How well do first-principles methods describe BaCdGaF7 (C2/c)?

Volume
- calculated, r²SCAN: 13.9 Å³/atom
- calculated, HSE: 14.19 Å³/atom
- lab: 13.90 Å³/atom (293 K, diffraction)